Simulation summary

When MgIr3 (Imm2) (-1.5% biaxial strain in the (001) plane) is calculated with DFT (r2SCAN), the lowest zone-center optical phonon frequency (negative if imaginary) is 122.7 cm-1. When SrYIr<sub>4</sub> (F-43m) is calculated with PBEsol+U, the density of states N(E) averaged over approximately E<sub>F</sub> ± 0.2 eV is 0.923 states/eV per atom. When TaMoCuPt (Pmmm) is calculated with PET-OMAD-S (machine-learned potential), the K<sub>0</sub> is 228 GPa. When MgZn5S3Se3 (P3m1) is calculated with r2SCAN+D3(BJ)-ATM, the average high-frequency dielectric constant is 5.510, the direction-averaged n(0) is 2.347 and the birefringence n<sub>∥</sub> − n<sub>⊥</sub> relative to the optic axis is -0.014. We ran rVV10 on S (P3221) (remark: doubtful: it relaxed to a cell whose proportions differ from the given one's by over 8%) and found that its lowest zone-center optical phonon frequency (negative if imaginary) is 17.35 cm-1. When W<sub>2</sub>Ru<sub>3</sub>Ag<sub>3</sub> (Amm2) is calculated with DFT (r2SCAN), the ρ<sub>calc</sub> is 13.40 g cm⁻³, the mean nearest-neighbor separation is 2.616 Å, the unit-cell edge length a is 4.479 Å, the unit-cell parameter b is 5.593 Å, the c lattice constant is 9.841 Å and the average Ag-site bond length (12 nearest neighbors) is 2.816 Å. When In<sub>2</sub>AlBSb<sub>4</sub> (P-42m) is calculated with hybrid DFT (HSE06) (remark: doubtful), the computed bandgap is 0.22 eV. When MgCdZn<sub>4</sub>Se<sub>2</sub>Te<sub>4</sub> (C222) (sheared by +2.4% between the [100] and [010] axes) is calculated with DFT-PBEsol (remark: without LO-TO splitting), the ω<sub>max</sub>(Γ) is 287 cm-1. When TaW4Ru (Cmm2) is calculated with MACE-MPA-0 (machine-learned potential), the formation energy is 0.01 eV per atom. We ran hybrid DFT (HSE06) on CoPt<sub>8</sub> (I4/mmm) and found that its density of states N(E) averaged over approximately E<sub>F</sub> ± 0.2 eV is 0.596 states/eV per atom, its spin polarisation of the electronic states near the Fermi level is -2.62 % and its largest single-site spin moment (m<sub>max</sub>) is 2.520 μB. When rhombohedral Rb2InBiI6 (R3) is calculated with DFT (r2SCAN), the cell volume per atom is 48.7 Å3/atom. We ran hybrid DFT (HSE06) on La<sub>3</sub>Y<sub>3</sub>Zn<sub>3</sub>AlIn<sub>2</sub> (Imm2) and found that its density of states N(E) averaged over approximately E<sub>F</sub> ± 0.4 eV is 0.568 states/eV per atom. When MgPt<sub>2</sub>Ni (Cmmm) (sheared by +2.25% between the [010] and [100] axes) is calculated with PBEsol+DMFT, the computed bandgap is 0.00 eV. We ran DFT (LDA) on orthorhombic HfZrNiSi3 (Amm2) and found that its cell volume per atom is 15.6 Å3/atom. We ran DFT-PBEsol on Mn<sub>3</sub>Sn (Pm-3m) (remark: not the ground state) and found that its net magnetization is 1.48 μ_B/atom. We ran DFT (r2SCAN) on Ni<sub>2</sub>Ag<sub>3</sub> (R-3m) and found that its ρ<sub>calc</sub> is 9.975 g cm⁻³, its mean nearest-neighbor separation is 2.687 Å, its unit-cell edge length a is 2.760 Å, its c lattice constant is 33.39 Å and its average Ni-site bond length (12 nearest neighbors) is 2.724 Å. We ran DSH on HfSnO<sub>4</sub> (P2<sub>1</sub>/c) and found that its computed direct gap E<sub>g</sub>,dir is 5.413 eV. We ran r2SCAN-L on Ta<sub>3</sub>VCo<sub>2</sub> (Fmm2) and found that its density of states N(E) averaged over approximately E<sub>F</sub> ± 0.4 eV is 1.029 states/eV per atom. When In<sub>2</sub>Ga<sub>5</sub>P<sub>3</sub>Sb<sub>4</sub> (R3m) is calculated with PET-OMat-S (machine-learned potential), the G<sub>Hill</sub> is 30.01 GPa, the VRH Young's modulus is 75.24 GPa, the elastic stiffness coefficient c<sub>11</sub> is 95.44 GPa, the elastic stiffness coefficient c<sub>12</sub> is 31.27 GPa, the elastic stiffness coefficient c<sub>13</sub> is 24.74 GPa and the elastic stiffness coefficient c<sub>33</sub> is 105.3 GPa. We ran MACE-MPA-0 (machine-learned potential) on ZrCdIn<sub>2</sub> (P4/mmm) and found that its formation energy is -0.24 eV per atom. When Cu<sub>2</sub>GaGe<sub>3</sub> (P-4m2) is calculated with DFT-PBEsol (remark: without LO-TO splitting), the ω<sub>max</sub>(Γ) is 214 cm-1. When bismuth niobate (C2/c) is calculated with SCAN, the computed direct gap E<sub>g</sub>,dir is 3.012 eV. In experiments on BiNbO4 (P-1), the band gap is 3.36 eV (powder, diffuse reflectance). We ran RPA@r2SCAN on Sr<sub>2</sub>SBr<sub>2</sub> (R-3m) and found that its formation energy is -2.51 eV per atom. We ran rMS-RPBEl on NiGe (P213) and found that its cell volume per atom is 12.7 Å3/atom. In the lab, NiGe (Pnma) shows a volume of 13.40 Å³/atom (diffraction). We ran DFT (r2SCAN) on Zr<sub>4</sub>In<sub>2</sub>BO (P-3m1) and found that its ρ<sub>calc</sub> is 6.907 g cm⁻³, its mean nearest-neighbor separation is 2.523 Å, its unit-cell edge length a is 3.424 Å, its c lattice constant is 14.72 Å and its average O-site bond length (6 nearest neighbors) is 2.295 Å. When Nb2VAu9 (P-3m1) is calculated with rVV10 (remark: doubtful: a missing or small moment may come from starting with too little spin, or none), the density of states N(E) averaged over approximately E<sub>F</sub> ± 0.4 eV is 1.512 states/eV per atom, the spin polarisation of the electronic states near the Fermi level is 10.23 % and the largest single-site spin moment (m<sub>max</sub>) is 2.567 μB. When RbAg<sub>3</sub>Te<sub>2</sub> (P-3m1) ((0001) plane strained biaxially by +1.6%, remaining dimensions unchanged) is calculated with DFT-PBEsol, the lowest zone-center optical phonon frequency (negative if imaginary) is 41.23 cm-1, the average high-frequency dielectric constant is 5.776, the direction-averaged n(0) is 2.403 and the birefringence n<sub>∥</sub> − n<sub>⊥</sub> relative to the optic axis is -0.178. We ran hybrid DFT (HSE06) on PdSn<sub>2</sub> (Fm-3m) (uniaxial [001] strain of +1.5%) and found that its computed bandgap is 0.00 eV. In the lab, unstrained PdSn2 (phase not stated) shows a band gap of 0 eV (a metal, no gap). We ran PET-OMat-S (machine-learned potential) on Ti4AgInN2 (P-6m2) and found that its elastic stiffness coefficient c<sub>44</sub> is 60.33 GPa, its Poisson's ratio (Hill) is 0.267, its longitudinal sound velocity v<sub>l</sub> (polycrystalline) is 5.932 km/s, its transverse sound velocity v<sub>t</sub> of the polycrystalline aggregate is 3.347 km/s and its elastic Debye temperature θ<sub>D</sub> is 458.0 K. We ran DFT (r2SCAN) on ordered Cd<sub>0.5</sub>Zn<sub>0.5</sub>GeSb<sub>2</sub> (I-4) and found that its ρ<sub>calc</sub> is 5.603 g cm⁻³, its mean nearest-neighbor separation is 2.674 Å, its unit-cell edge length a is 6.253 Å, its c lattice constant is 12.28 Å and its average Sb-site bond length (4 nearest neighbors) is 2.693 Å. When NaAuS<sub>2</sub> (P4/mbm) is calculated with hybrid DFT (HSE06), the computed bandgap is 1.61 eV. We ran optB86b-vdW on In<sub>3</sub>AlN<sub>3</sub>As (Cm) (lattice fixed to that of In<sub>3</sub>AlN<sub>3</sub>P) (remark: doubtful: the gap is so narrow that the bands may be crossed or inverted) and found that its computed bandgap is 0.09 eV.